- monoclinic Ga5InTeSe5 [Cm, no. 8], 2D sheet, 1L nanosheet: rVV10 formation energy from the elements -0.43 eV/atom
- orthorhombic iridium(IV) fluoride (IrF4) [Fdd2, no. 43], (0 1 0) slab, 16.7 Å slab: PBEsol workfunction 7.25 eV
- orthorhombic Cu2CaO3 [Pmmn, no. 59], (1 0 0) slab, 6.1 Å slab: r2SCAN mean NN distance 1.913 angstrom, film thickness measured between the outermost atomic centers 4.357 angstrom, closest atom–atom distance 1.803 angstrom
- MnAu2Zn [Fm-3m], (110) surface, 4.4 Å film: r2SCAN workfunction 4.41 eV
- orthorhombic GeTiO4 [Pmmm, no. 47]: SCAN+rVV10 electron band mass 0.64 m_0
- tetragonal Zn2Cd2MgO5 [I-4m2, no. 119], mercury replacing zinc (Hg_Zn), 1 out of 10: HSE06 calculated max. energy gap near E_F 1.736 eV, calculated occupied-unoccupied gap 1.736 eV
- Sr2Cu2ZnO2S2 [I4/mmm]: HSE06 calculated E_gap 2.27 eV [lab value: band gap 2.7 eV]
- Ta3Nb2V2N7 [P3m1], Sn substituting for Nb (site 1 of 2), 12.5% Sn: LC-ωPBE (remark: doubtful) calculated max. energy gap near E_F 0.310 eV, calculated occupied-unoccupied gap 0.000 eV, total magnetization of the cell 0.000 Bohr magnetons, maximum site-projected spin moment 0.001 Bohr magnetons
- rhombohedral TlCaTeI [R3m, no. 160], 2D sheet, 1L nanosheet: HISS calculated E_gap 3.21 eV
- monoclinic Sb6S4Te5 [Cm, no. 8]: r2SCAN+rVV10+SOC (remark: doubtful: the gap is so narrow that the bands may be inverted) harmonic mean of the directional hole effective masses 0.216 m_0
- Cu2MoBr6 [R-3]: r2SCAN+rVV10 total magnetic moment per atom 0.22 Bohr magnetons per atom
- monoclinic Zn4Pd2Ba3 [C2/m, no. 12], (1 1 0) slab, 8.3 Å slab: HSE06 electronic density of states near the Fermi level (within about 0.2 eV) 0.518 states/eV per atom
- orthorhombic Zn2GePbAs4 [Fmm2, no. 42]: PBEsol electronic density of states near the Fermi level (within about 0.4 eV) 0.124 states/eV per atom
- orthorhombic Na3Sr2CaSb2Bi [Amm2, no. 38], (0 1 0) slab, 7.0 Å slab: HISS E_vac − E_VBM 3.17 eV
- AuCu4Sn3 [Pmm2], neutral Sn-on-Au antisite, 32-atom cell: r2SCAN+SOC electronic density of states near the Fermi level (within about 0.4 eV) 0.335 states/eV per atom
- monoclinic copper sulphate (CuSO4) [P2_1/m, no. 11]: HISS (remark: not the ground state) harmonic mean of the directional hole effective masses 2.033 m_0, maximum site-projected spin moment 0.791 Bohr magnetons [lab value: CuSO4 (Pnma): ordered moment 0.83 μB (for Cu, 4.2 K)]
- cubic Cu3AsS4 [P-43m, no. 215], aluminum replacing arsenic (Al_As), 1 out of 4: HSE06 electronic density of states near the Fermi level (within about 0.4 eV) 0.360 states/eV per atom
- Zr3IrNi2Zn3 [P-62m], (10-10) surface, 18.3 Å film: vdW-DF2 electronic density of states near the Fermi level (within about 0.2 eV) 0.830 states/eV per atom
- tetragonal CuPdV3 [I4mm, no. 107], (1 1 0) slab, 4.2 Å slab: PBEsol workfunction 4.59 eV
- orthorhombic SnZrS3Se [Pmn2_1, no. 31]: rMS-RPBEl (remark: doubtful: it includes the strain energy of another functional's geometry) formation energy from the elements -0.83 eV/atom
- trigonal In4N3As [P3m1, no. 156], (11-20) slab, 7.3 Å slab: r2SCAN mean NN distance 2.164 angstrom, film thickness measured between the outermost atomic centers 7.211 angstrom, closest atom–atom distance 2.053 angstrom
- trigonal AgBa2 [P31m, no. 157], cadmium replacing silver (Cd_Ag) (site 1 of 2), 1 out of 9: r2SCAN+SOC (remark: doubtful: it includes the strain energy of another functional's geometry) substitution energy -0.26 eV
- CaNi8 [I4/mmm], neutral H interstitial, 27-atom cell: HSE06 total magnetization of the cell 16.3 Bohr magnetons, maximum site-projected spin moment 0.832 Bohr magnetons
- ScRhCu4 [F-43m], neutral Sc-on-Rh antisite, 24-atom cell, from the pure elements: MACE-MPA-0 (machine-learned potential) ΔE_f 0.27 eV
- Ta4NbMo5 [P4/mmm], (101) surface, 9.4 Å film: optB88-vdW electronic density of states near the Fermi level (within about 0.2 eV) 0.897 states/eV per atom
- monoclinic Sn2TiIn3O6 [C2/m, no. 12]: r2SCAN electronic density of states near the Fermi level (within about 0.4 eV) 0.170 states/eV per atom, Hill-averaged shear modulus G_H 43.05 GPa, Young's modulus E in the Hill approximation 115.4 GPa, maximum site-projected spin moment 0.712 Bohr magnetons, formation energy referenced to the R-3m phases of InSnO2 and InTiO2 -57.53 meV atom⁻¹, Poisson's ratio (Voigt–Reuss–Hill average) 0.341
- hexagonal Sn3Zr5C [P6_3/mcm, no. 193], lead replacing tin (Pb_Sn), 1 out of 12: vdW-DF3-opt2 electronic density of states near the Fermi level (within about 0.4 eV) 0.567 states/eV per atom
- wolframite indium orthoniobate: AM05 calculated max. energy gap near E_F 3.201 eV, calculated occupied-unoccupied gap 3.201 eV
- tetragonal RhNb2 [I4/mcm, no. 140], (1 0 1) slab, 4.0 Å slab: PET-MAD-S 1.6 (machine-learned potential) surface energy γ 2.44 J m-2
- hexagonal Zr2Hf [P-62m, no. 189], tantalum replacing zirconium (Ta_Zr) (next to 6 Hf and 6 Zr), 25% Ta substitution: PBEsol electronic density of states near the Fermi level (within about 0.4 eV) 1.202 states/eV per atom
- Ru4Ir4Ni [I4/mmm], (001) surface, 3.8 Å film: MACE-MPA-0 (machine-learned potential) surface energy γ 2.61 J m-2
- orthorhombic HfSc4Y [Amm2, no. 38]: PBEsol Debye temperature from elastic wave velocities 300.1 K